When rhombohedral ordered In0.25Ga0.75As [R3m] is calculated with PET-OMat-S (machine-learned potential) (remark: without LO-TO splitting), the top optical phonon is 250 cm-1. Experiment gives unstrained GaAgO2 (3-layer polytype, R-3m) a highest zone-centre phonon of 674 cm⁻¹ (powder, Raman). When alpha-GaAgO2 (-2% uniaxial strain along [0001]) is calculated with DFT-PBEsol (remark: without LO-TO splitting), the top optical phonon is 680 cm-1.